LAK gives AgCu2N (P4/mmm) a theoretical band gap of 0.33 eV.

MACE-MPA-0 (machine-learned potential) gives PbHfO3 (P4mm) an energy relative to the Pm-3m structure of -22.31 meV/atom.

DFT (r2SCAN) predicts that TiVO4 (Pnc2) (under uniaxial strain of -3% in the [001] direction, other dimensions fixed) has a net magnetic moment of 0.17 μB/atom.

GFN1-xTB (tight binding) gives Sn2Si5Ge7 (Imm2) (Imm2 ordering, 29% unlike pairs) (remark: doubtful: the gap is so narrow that the bands may be crossed or inverted) a theoretical band gap of 0.04 eV.

DFT-PBE gives ordered LiBr0.75Cl0.25 (Pm-3m) a formation energy of -1.67 eV/atom.

DFT-PBE gives IrCo2Ni (P4/mmm) (at 4 GPa) (remark: doubtful) a net magnetic moment of 0.98 μB/atom.

DFT-PBE gives MnNiZn2Te4 (Pmm2) (under biaxial strain of +2% in the (001) plane) (remark: doubtful) a longest distance from Zn to its first shell of neighbours of 2.697 Å and a strain normal to the (001) plane of -2.526 %.

DFT-PBEsol gives enargite-type Cu3PS4 (strained +2.25% in shear between [100] and [001]) (remark: doubtful) a mean electronic relative permittivity of 10.26 and a long-wavelength refractive index (mean over directions) of 3.202.

DFT (LDA) gives RhCo2Ag (P3m1) (remark: doubtful: it includes the strain energy of another functional's geometry) a formation energy of 0.27 eV/atom.

DFT-PBEsol predicts that B2 VMn (remark: without LO-TO splitting) has a highest zone-center phonon frequency of 257 cm-1.

PBEsol+D3(BJ) gives enargite Cu3AsS4 (under biaxial strain of +1.6% in the (001) plane) an energy relative to the unstrained cell of 4.395 meV/atom and a mean in-plane stress, positive in tension of 2.532 GPa.

DFT-PBEsol predicts that Cs3Bi (Fm-3m) (at 2 GPa) has a hole mass (harmonic mean over directions) of 0.507 m_e.

DFT-PBEsol predicts that In5NP3As (Imm2) has a bulk modulus of 73 GPa.

DFT-PBE predicts that BaSrNCl (R3m) (on the lattice of BaSrNBr) has a theoretical smallest direct gap of 1.718 eV.

DFT-PBE predicts that Fe3Rh2Ge (Fd-3m) has a lattice constant a of 11.14 Å.

rev-vdW-DF2 gives Sc2Ge2S5 (P-3m1) a formation energy of -1.26 eV/atom.

DFT (LDA) predicts that Ti4Ta3VC8 (C2/m) (remark: doubtful: it includes the strain energy of another functional's geometry) has a formation energy of -0.86 eV/atom.

DFT-PBE predicts that WMoRu6 (P-6m2) has a density of 12.89 g/cm³, a mean distance to the nearest neighbour of 2.696 Å, a lattice constant a of 5.499 Å, a lattice constant c of 4.361 Å and a mean distance from the Ru site to its 12 nearest neighbours of 2.723 Å.

DFT-PBEsol predicts that ordered Mg0.4Zn0.6O (R3m) has a lattice constant a of 3.230 Å, a lattice constant c of 39.41 Å, a density of 4.543 g/cm³ and a mean distance to the nearest neighbour of 1.972 Å.

DFT-PBE predicts that CdHfSi2O7 (C2) has a mean electron effective mass of 0.49 m_e.

GFN1-xTB (tight binding) predicts that Ga4Al4As7Sb (Pm) (under uniaxial strain of -3% in the [001] direction, other dimensions fixed) has an energy relative to the unstrained cell of 6.456 meV/atom and a uniaxial stress, positive in tension of -3.162 GPa.

Experiment gives Mo (Im-3m) a volume of 15.59 Å³/atom (diffraction). DFT (LDA) predicts that face-centered cubic Mo has a volume of 15.3 Å³/atom.

DFT-PBEsol predicts that Mg5Zn2O7 (R-3m) has a lattice constant a of 2.994 Å, a lattice constant c of 51.15 Å, a density of 4.571 g/cm³, a mean distance to the nearest neighbour of 2.106 Å, a shortest distance from Mg to its first shell of neighbours of 2.095 Å and a longest distance from Mg to its first shell of neighbours of 2.112 Å.

DFT-PBEsol predicts that RhIrO4 (Pmn21) (+0.75% uniaxial deformation along [100]) has a volume of 10.5 Å³/atom.

DFT (r2SCAN) gives SnCdGe2N4 (Cm) (same cell size and shape as SnZnGe2N4) a mean distance to the nearest neighbour of 1.931 Å and a mean distance from the Cd site to its 3 nearest neighbours of 2.352 Å.

PET-OMat-S (machine-learned potential) predicts that W2Mo2Ru3Rh (Pm) (remark: without LO-TO splitting) has a highest zone-center phonon frequency of 225 cm-1.

Measurements on Ga0.75Al0.25N (alloy, P63mc) find a band gap of 3.95 eV (film, 106 nm, 300 K, spectroscopic ellipsometry). HSE06@PBE gives ordered Ga0.75Al0.25N (P3m1) (under biaxial strain of +1% in the (10-10) plane) a theoretical smallest direct gap of 3.454 eV.

SevenNet-l3i5 (machine-learned potential) predicts that FePtPdNi (Pmmm) has a formation energy of -0.14 eV/atom.

PBE+D3(BJ) gives CaF2 (Fm-3m) (-0.5% uniaxial strain along [001]) an energy relative to the unstrained cell of 0.226 meV/atom and a uniaxial stress, positive in tension of -0.708 GPa.

DFT-PBE predicts that Co2YSi2 (I4/mmm) has a volume of 14.7 Å³/atom.

DFT-PBEsol gives CoMnAs2 (Pmn21) (at 4 GPa) a theoretical band gap of 0.00 eV.

DFT-PBEsol predicts that CsGaRe2O6 (P4/mmm) (under biaxial strain of -1% in the (001) plane) has a volume of 13.1 Å³/atom.